anti-K2NiF4-type Ca4Bi2O: theory against experiment

Lattice constant c. Experiment gives 16.505 Å. Calculations give 16.55 Å with HSE06 hybrid DFT, 16.52 Å with r2SCAN meta-GGA, 16.35 Å with GGA-PBEsol and 16.63 Å with GGA-PBE.

Lattice constant a. Experiment gives 4.719 Å. Calculations give 4.766 Å with GGA-PBE, 4.695 Å with GGA-PBEsol, 4.738 Å with HSE06 hybrid DFT and 4.743 Å with r2SCAN meta-GGA.